Computed values

Within PET-OMat-S (machine-learned potential), intermetallic Cr$_4$FeCoAl$_6$ (Amm2) (remark: not the ground state) is found to have a bulk elastic modulus of 139 GPa.

intermetallic Ag$_8$Li (P-3m1) (-0.75% axial strain in the [0001] direction) was studied in DFT (r2SCAN), where its V/N equals 17 Å3/atom.

the niobium palladium silicide NbPdSi (Pnma) was studied in DFT (r2SCAN), where its lattice parameter along the a axis equals 6.464 angstrom, its lattice parameter b equals 3.752 angstrom, its lattice parameter c equals 7.451 angstrom, its calculated density equals 8.358 g/cc, its mean distance to the closest neighbouring atom equals 2.509 angstrom and its distance from palladium to the closest atom in its first coordination shell equals 2.418 angstrom. Measurements on it find a = 6.43, b = 3.767, c = 7.444 Å (Guinier powder X-ray diffraction, on the paper's own axes).

Within DFT (LDA), Hf$_2$TaS$_5$Te (P3m1) (under biaxial strain of +0.8% in the (0001) plane) is found to have a density of states within about 0.2 eV of the Fermi energy of 0.381 states/eV per atom.

Within hybrid DFT (HSE06), intermetallic Cd$_3$In (Pm-3m) (under biaxial strain of +2.4% in the (001) plane, other dimensions fixed) is found to have a computed energy gap of 0.0 eV.

the cesium silver thallium selenide CsAg$_2$TlSe$_2$ (P-3m1) was studied in DFT (r2SCAN), where its bulk elastic modulus equals 35 GPa.

An atomically thin sheet of anhydrous magnesium chloride (-0.5% in-plane biaxial strain) was studied in hybrid DFT (HSE06), where its computed energy gap equals 7.5 eV.

intermetallic Ti$_3$Co$_{13}$ (P-6m2) was studied in DFT (r2SCAN) (remark: doubtful: it includes the strain energy of another functional's geometry), where its formation energy equals -0.1 eV per atom.

G-phase MnAl$_{12}$ (-1.5% axial strain in the [111] direction) was studied in MACE-MPA-0 (machine-learned potential), where its V/N equals 16 Å3/atom.

the cadmium mercury sulfide CdHgS$_2$ (Pmc2$_1$) was studied in B3LYP (remark: doubtful: it includes the strain energy of another functional's geometry), where its energy relative to the Pna21 ordering equals 0.063 meV/atom.

Within DFT (r2SCAN), intermetallic W$_3$Mo$_4$ (Fmm2) (pressurized to 4 GPa) is found to have a lattice parameter along the a axis of 3.148 angstrom, a lattice parameter b of 4.457 angstrom, a lattice parameter c of 31.15 angstrom, a calculated density of 14.21 g/cc, a mean distance to the closest neighbouring atom of 2.723 angstrom and a distance from molybdenum to the closest atom in its first coordination shell of 2.715 angstrom.

intermetallic MnCo$_2$In (Fm-3m) was studied in rSCAN, where its V/N equals 13 Å3/atom.

A-lanthanum sesquioxide (-2% axial strain in the [11-20] direction) was studied in LAK, where its V/N equals 17 Å3/atom. Measurements on unstrained La2O3 (Ia-3) find a volume of 18.62 Å³/atom (diffraction).

Within HSE06+D3, C$_6$Al$_2$Cl$_{10}$N$_2$S$_4$ (P-1) (+2% axial strain in the [001] direction) is found to have a longest center-to-vertex distance in the S coordination polyhedron of 1.704 angstrom.

C$_{14}$H$_{24}$N$_2$NiO$_{15}$P$_4$ (C2/c) (pressurized to 2 GPa) was studied in rVV10, where its lattice parameter along the a axis equals 18.66 angstrom, its lattice parameter b equals 17.38 angstrom, its lattice parameter c equals 6.964 angstrom, its calculated density equals 2.037 g/cc, its mean distance to the closest neighbouring atom equals 1.181 angstrom and its distance from oxygen to the closest atom in its first coordination shell equals 0.999 angstrom.

Within DFT (PBEsol), the barium scandium oxide Ba$_2$Sc$_2$O$_5$ (C2/m) is found to have a formation energy of -3.2 eV per atom.

Within rMS-RPBEl, Zr3HfSb2As2 (P-6m2) is found to have a computed energy gap of 0.0 eV.

Within rVV10, C6H2Cl2O4 (P21/c) (-1% biaxial strain in the (001) plane) is found to have an average electron effective mass of 2.91 mₑ.

Within DFT (r2SCAN), the rubidium thallium scandium sulfide RbTlSc$_2$S$_4$ (P-6m2) is found to have a computed minimum direct band gap of 2.468 eV.

Within DFT (r2SCAN), intermetallic Ag$_3$Cu$_3$Pt (Cmcm) is found to have a V/N of 15 Å3/atom.

intermetallic Pd$_2$ZrPb$_3$ (Fmm2) was studied in hybrid DFT (HSE06), where its bulk elastic modulus equals 88 GPa.

Within DFT (LDA), vacancy-ordered double perovskite cesium hexachloroplatinate(IV) (+1.6% axial strain in the [110] direction) is found to have a computed energy gap of 1.9 eV. As measured, unstrained Cs2PtCl6 (Fm-3m) has an optical gap of 2.16 eV (powder).

Within DFT (r2SCAN), PtCo4Ni3 (Pmm2) is found to have a lowest q = 0 optical phonon frequency ν$_{opt}$ (minus sign if imaginary) of 22.82 cm⁻¹.

intermetallic Ru$_7$Ag (Fmm2) was studied in DFT (PBEsol), where its V/N equals 14 Å3/atom.